Calculated properties

Q: What does HSE06+D3 give for alpha-PbO2 (space group Pbcn)?
A: The average volume per atom is 13.2 Å³/atom.
When it is measured, the volume is 13.49 Å³/atom (diffraction).